First-principles data

Crystal	Space group	System	Theory	Cell volume per atom [Å³/atom]	measured
Zn$_{12}$AuHf$_{11}$O$_{36}$ (zinc gold hafnium oxide)	P1	-	hybrid DFT (HSE06)	11.6	-
LiSrGaN$_2$ (lithium strontium gallium nitride)	P-1	-	DFT (r2SCAN)	13.0	LiSrGaN2 (C2/m): volume = 13.00 Å³/atom (diffraction)
NbPt$_7$B (niobium platinum boride)	P4/mcc	-	DFT (LDA)	14.5	-
ScW$_2$B$_3$ (scandium tungsten boride)	Cmcm	-	DFT (r2SCAN)	10.8	-
disodium oxide	Pnma	-	DFT (r2SCAN)	12.9	Na2O (Fm-3m): volume = 14.25 Å³/atom (diffraction)
Li$_3$Hf$_9$N$_{11}$ (lithium hafnium nitride)	P6$_3$mc	-	DFT (r2SCAN)	11.2	-
BaMg$_2$P$_2$ (barium magnesium phosphide)	Pnma	-	hybrid DFT (HSE06)	24.2	-
RbIn$_4$As$_3$S$_2$	P-4m2	-	r2SCAN+rVV10	28.1	-
YbRh$_3$Ge$_2$ (ytterbium rhodium germanide)	Imma	-	DFT (r2SCAN)	16.7	-
Li$_2$NiCoO$_4$ (lithium nickel cobalt oxide)	P-1	-	r2SCAN+U	8.2	-
CuAl2PN4	Pmc21	-	DFT (r2SCAN)	10.0	-
BaCu2Si	Pmmn	-	DFT (r2SCAN)	21.1	-
CrPt$_4$Ga$_2$ intermetallic	Pnma	-	DFT (r2SCAN)	14.8	-
RbNbO3	R3m	-	DFT (r2SCAN)	13.7	RbNbO3 (P-1): volume = 17.24 Å³/atom (diffraction)
Y$_{16}$MnGa$_{15}$O$_{48}$ (yttrium manganese gallium oxide)	Pm	-	r2SCANh	12.2	-
CuPS3	P42/mnm	-	hybrid DFT (HSE06)	22.0	-
LiTiSiO4	C2221	no spin	hybrid DFT (HSE06)	9.3	-
TlScAl4CSe6	F-43m	-	r2SCAN+rVV10	22.7	-
CrFe$_3$Co$_4$ intermetallic	R-3m	-	DFT (r2SCAN)	11.5	-
KPtO$_3$ (potassium platinum oxide)	Pn-3	-	DFT (r2SCAN)	14.2	-
Cs$_2$La$_2$Ti$_3$O$_{10}$ (cesium lanthanum titanium oxide)	P2$_1$/c	-	DFT (r2SCAN)	14.6	-
Ba2N	R-3m	-	optB86b-vdW	33.7	volume = 35.03 Å³/atom (293 K, diffraction)
CsCd2F5·2H2O	Immm	-	r2SCAN+rVV10	12.1	-
Ta$_2$SbO$_6$F$_3$	I222	-	DFT (r2SCAN)	15.0	-